DFT results

ZnCr2Se4 (Fd-3m)
functional: r2SCAN0
E_form: -1.0 eV atom⁻¹

pyrochlore yttrium dititanate
functional: PBEsol
isotropic shear modulus: 106 GPa
isotropic Young's modulus: 271 GPa
Poisson's ratio (polycrystalline average): 0.274
C11: 352 GPa
C12: 124 GPa
C13: 124 GPa
observed: C11 329.5 GPa (single crystal, resonant ultrasound spectroscopy)

rutile tin dioxide
functional: r2SCAN+D4
lattice parameter a: 4.748 Å
cell length c: 3.197 Å
observed: a = 4.736, c = 3.187 Å (diffraction)

hexagonal La2O3 (P-3m1)
functional: PBEsol, Reuss's bound, as under hydrostatic pressure
B_0: 117 GPa
observed: bulk modulus 102 GPa (powder, high-pressure X-ray diffraction)

cesium tin(IV) iodide double perovskite, r2SCAN+rVV10 optimized structure
functional: r2SCANh
calculated band gap E_g: 0.8 eV

spinel V2CuS4
functional: r2SCAN+D4
net spin moment: 0.4 μ_B/atom

rock-salt potassium chloride
functional: PBE0
E_form: -2.1 eV atom⁻¹
observed: formation enthalpy -435.9 kJ/mol (sylvite, 298 K)

spinel zinc cobaltite
functional: RPBE
lattice parameter a: 8.232 Å
observed: a = 8.047 Å (spinel)

CsErZnSe3 (Cmcm)
functional: r2SCAN0
E_form: -1.8 eV atom⁻¹

alpha-Cs3Sb2Cl9 (P321)
functional: HSEsol
calculated band gap E_g: 2.8 eV
observed: optical gap 2.86 eV (single crystal, 295 K, UV-vis absorption edge)

La2ZrS5 (Pnma), on the r2SCAN structure
functional: TASK
calculated band gap E_g: 2.0 eV

spinel ZnCr2S4 (Fd-3m)
functional: r2SCAN+rVV10
Cr spin magnetic moment m_s: 2.76 Bohr magnetons

calcium iodide (P-3m1), r2SCAN+rVV10 optimized structure
functional: DD-r2SCANH with spin-orbit coupling
calculated E_g^dir: 6.14 eV

chalcopyrite-type zinc germanium phosphide
functional: r2SCAN0
calculated E_g^dir: 2.81 eV
observed: smallest direct gap 2.37 eV (chalcopyrite, 300 K, A transition, pseudodirect material)

SrIn2O4 (Pnma)
functional: rev-vdW-DF2
lattice parameter a: 9.876 Å
unit-cell edge length b: 3.298 Å
cell length c: 11.562 Å
observed: a = 9.809, b = 3.265, c = 11.449 Å (diffraction, on the paper's own axes)

alpha-tin monosulfide (Pnma)
functional: PBE
lattice parameter a: 11.412 Å
unit-cell edge length b: 4.016 Å
cell length c: 4.475 Å
observed: a = 11.32, b = 4.05, c = 4.242 Å (diffraction, on the paper's own axes)

Ca4Al6WO16 (I-43m)
functional: r2SCAN
isotropic shear modulus: 36.7 GPa
isotropic Young's modulus: 96.8 GPa
Poisson's ratio (polycrystalline average): 0.318
C11: 114 GPa
C12: 75.9 GPa
C13: 75.9 GPa

barium manganite (P63mc)
functional: optB86b-vdW
Mn spin magnetic moment m_s: 2.17 Bohr magnetons
observed: BaMnO3 (hexagonal, P63/mmc): ordered moment 3 μB (for Mn, 1.8 K)

half-Heusler SnPtTi
functional: r2SCAN+D3
lattice parameter a: 6.160 Å
observed: a = 6.16 Å (diffraction)

rutile ZnF2 (P42/mnm)
functional: r2SCAN
remark: the highest polar mode's
ω_TO(Γ): 388 cm-1

Ba4NaSb3O12 (Im-3m)
functional: BLYP
static dielectric constant κ: 45
observed: static permittivity 14.8 (cubic, at 1 MHz)

V4Ba3O13 (C2/c)
functional: LDA
lattice parameter a: 15.663 Å
unit-cell edge length b: 8.668 Å
cell length c: 10.007 Å
unit cell parameter beta: 111.90 deg
observed: a = 16.107, b = 8.949, c = 10.171 Å (powder XRD, on the paper's own axes)

zinc indium telluride (I-4)
functional: HSE06
mean atomic volume: 34 Å3/atom

yttrium chromate(V) (I41/amd)
functional: BEEF-vdW
isotropic shear modulus: 45.0 GPa
isotropic Young's modulus: 120 GPa
Poisson's ratio (polycrystalline average): 0.331
C11: 198 GPa
C12: 50.9 GPa
C13: 79.3 GPa

Sn4Ni3 (C2/m)
functional: BEEF-vdW
isotropic shear modulus: 44.5 GPa
isotropic Young's modulus: 115 GPa
Poisson's ratio (polycrystalline average): 0.288
C11: 160 GPa
C12: 57.9 GPa
C13: 54.0 GPa
observed: shear modulus 50 GPa (293 K, from Young's modulus and Poisson's ratio measured in compression), Young's modulus 133.3 GPa (monoclinic), Poisson's ratio 0.33 (static compression test)

wurtzite CdSe (P63mc)
functional: SCAN
C33: 81.6 GPa
C44: 13.3 GPa
C66: 14.3 GPa
observed: C33 84.3 GPa (hexagonal, single crystal, 298 K), C44 13.17 GPa (hexagonal, single crystal, constant electric field), C66 14.5 GPa (wurtzite)

Sr2CuO2Cl2 (I4/mmm)
functional: r2SCAN
crystal cohesive energy: 4.63 eV atom⁻¹

ferroelectric sodium nitrite
functional: r2SCAN+rVV10
remark: the highest of several in any direction
LO phonon frequency at Γ: 1386 cm-1

rock-salt chromium nitride (Fm-3m)
functional: SCAN
remark: without LO-TO splitting
top zone-centre optical mode: 418 cm-1
observed: CrN (Fm-3m): highest zone-centre phonon 403 cm⁻¹ (film, 300 K, far-infrared ellipsometry)

monoclinic WCaSr2O6
functional: B3LYP
calculated band gap E_g: 4.9 eV
observed: band gap 3.51 eV (double perovskite, powder, optical gap quoted from earlier work)

zirconium trisulfide (P21/m)
functional: r2SCAN
crystal cohesive energy: 5.06 eV atom⁻¹

Na3As-type sodium antimonide
functional: r2SCAN+D3
mean atomic volume: 28 Å3/atom
observed: volume 29.48 Å³/atom (diffraction)